We ran LDA on Fe₃Co (space group Pmma) and found that its calculated band gap is 0.00 eV. We ran HSE06 on Sn2Si3Ge (space group Cm) and found that its calculated band gap is 0.59 eV. We ran optB86b-vdW on a thin film exposing the (001) face of Mo₂Fe (approximately 13 Å thick, {110} in cubic notation, with rhenium replacing the outermost molybdenum) and found that its calculated band gap is 0.00 eV. We ran LDA on a sheet of PdNb2S6 (space group C2/m) (2 layers) and found that its calculated band gap is 0.00 eV. We ran GGA-PBE on PtAs (space group P6₃/mmc) and found that its calculated band gap is 0.00 eV. We ran GGA-PBEsol on the (010) surface of Al₅P₂As₃ (space group Cm) (4.0 Å thick layer) and found that its calculated band gap is 1.98 eV. When Li₃TlSe₃ (space group Pm-3m) is calculated with revPBE, the calculated band gap is 0.00 eV. We ran LDA (VWN) on fcc Rh and found that its calculated band gap is 0.00 eV. In experiments on it, the band gap is 0 eV (a metal, no gap). We ran HSE06 on the (100) surface of Al₃As₂Sb (space group I-4m2) (6.3 Å thick layer) and found that its calculated band gap is 0.54 eV. When a sheet of GeBiSbTe4 (space group R3m) (1 layer) is calculated with HSE06, the calculated band gap is 0.60 eV. When bulk GeBiSbTe4 (trigonal, R-3m) is measured, the band gap is 0.2 eV. We ran GGA-PBEsol on the (010) surface of FeNiB2 (space group Pmn21) (5.1 Å film) and found that its calculated band gap is 0.00 eV. We ran HSE06@PBE on a two-dimensional (2D) nanosheet of In₂SeS (space group Cm) (2-layer) and found that its calculated band gap is 1.87 eV. We ran LDA on the (100) surface of LaIrSi₃ (space group I4mm) (4.3 Å thick layer) and found that its calculated band gap is 0.00 eV. Experiment gives bulk LaIrSi3 (I4mm) a band gap of 0 eV (a metal, no gap). We ran GGA-PBE on the (010) surface of SiSn (space group Imm2) (7.4 Å film, hydrogen-capped) and found that its calculated band gap is 0.98 eV. When a two-dimensional (2D) nanosheet of Sb₂S₃ (space group R-3m) (1 ML) is calculated with rev-vdW-DF2, the calculated band gap is 0.75 eV. In experiments on bulk Sb2S3 (Pnma), the band gap is 1.78 eV (298 K, direct). We ran HSE06 on ScInAlGaO₆ (space group R3) and found that its calculated band gap is 4.87 eV. We ran GGA-PBEsol on a two-dimensional (2D) nanosheet of Sc₆Se₃TeS₅ and found that its calculated band gap is 1.12 eV. We ran PBE0@PBE on the (001) surface of B1 PbS (6.0 Å thick layer) and found that its calculated band gap is 2.94 eV. In the lab, bulk PbS (Fm-3m) shows a band gap of 0.41 eV (powder, diffuse reflectance). We ran RPBE on the (110) surface of B2 MgSc (space group Pm-3m) (12.6 Å thick layer) and found that its calculated band gap is 0.00 eV. When the (110) surface of ZrTaSi₄ (space group F222) (6.4 Å thick layer) is calculated with GGA-PBEsol, the calculated band gap is 0.00 eV. When the (100) surface of HfTiO₄ (space group P-42₁m) (7.1 Å thick layer) is calculated with GGA-PBE, the calculated band gap is 2.53 eV. In experiments on HfTiO4 (orthorhombic, Pbcn), the optical gap is 3.42 eV (film, annealed, indirect allowed transition, XPS Hf:Ti 0.38:0.62, optical absorption). When the (11-20) surface of δ-WN (space group P-6m2) (8.6 Å film) is calculated with r²SCAN, the calculated band gap is 0.00 eV. We ran WC on the (11-20) surface of Ga₂AlN₃ (space group P3m1) (6.4 Å thick layer) and found that its calculated band gap is 1.83 eV. In experiments on Ga2AlN3 (alloy, P63mc), the band gap is 4.09 eV (film, photoluminescence peak). We ran WC on the (010) surface of Tl₃AsSe₂S (space group Cm) (4.8 Å thick layer) and found that its calculated band gap is 1.92 eV. We ran WC on the (100) surface of tetragonal LaOCl (space group P4/nmm) (6.2 Å thick layer) and found that its calculated band gap is 3.90 eV. When the (11-20) surface of K2CdZnBi2 (space group P-6m2) (4.8 Å film) is calculated with HSE06, the calculated band gap is 1.48 eV. When the (110) surface of face-centered cubic Ag (10.0 Å thick layer) is calculated with LDA, the calculated band gap is 0.00 eV. Measurements on bulk Ag (Fm-3m) find a band gap of 0 eV (a metal, no gap). We ran HSE06 on the (010) surface of TaNbAs₄ (space group Cm) (6.7 Å thick layer) and found that its calculated band gap is 0.00 eV. We ran HSE06@PBE on LaYTa2O8 (space group C2) and found that its calculated band gap is 5.86 eV. We ran GGA-PBE on tetragonal perovskite SrRuO₃ (space group I4/mcm) and found that its calculated band gap is 0.00 eV. When SrRuO3 (Pnma) is measured, the band gap is 0 eV (a metal, no gap). When the (10-10) surface of TiCoSi (space group P-62m) (5.2 Å thick layer) is calculated with LDA, the calculated band gap is 0.00 eV. We ran r²SCAN on the (010) surface of In₂AlP₂Sb (space group Imm2) (8.6 Å thick layer) and found that its calculated band gap is 0.85 eV.